[PBE] orthorhombic HfPtAl intermetallic (Pnma): average volume per atom = 18 Å³/atom
[r²SCAN+rVV10] hexagonal MoBr3 (molybdenum bromide) (P-62m): average volume per atom = 28 Å³/atom [observed: MoBr3 (Pmmn): volume = 28.70 Å³/atom (298 K, diffraction)]
[r2SCAN] tetragonal ordered Na2.5Li0.5Sb (P-4m2): average volume per atom = 25 Å³/atom
[PBEsol] CsPd2Hg3 (P6/mmm): average volume per atom = 25 Å³/atom
[r2SCAN] WFe4CoAl4 (P4/nmm): average volume per atom = 12 Å³/atom
[r²SCAN+U] orthorhombic Ba2CrO4 (barium chromium oxide) (Cmce): average volume per atom = 15 Å³/atom [observed: Ba2CrO4 (Pna21): volume = 16.76 Å³/atom (diffraction)]
[r²SCAN+rVV10] orthorhombic ordered MnSe0.5S0.5 (Cmc2_1): average volume per atom = 23 Å³/atom
[r²SCAN+U] rhombohedral SrLaFeO3 (strontium lanthanum iron oxide) (R-3m): average volume per atom = 18 Å³/atom
[r2SCAN] monoclinic AgAu(CN)4 (P2/c): average volume per atom = 20 Å³/atom
[r²SCAN+U] CoF3 (C2221): average volume per atom = 11 Å³/atom [observed: CoF3 (R-3c): volume = 12.09 Å³/atom (diffraction)]
[r²SCAN+rVV10] B2 CsF: average volume per atom = 23 Å³/atom [observed: CsF (Fm-3m): volume = 27.11 Å³/atom (diffraction)]
[r2SCAN] Ba2Cr(BO3)2 (C2/m): average volume per atom = 14 Å³/atom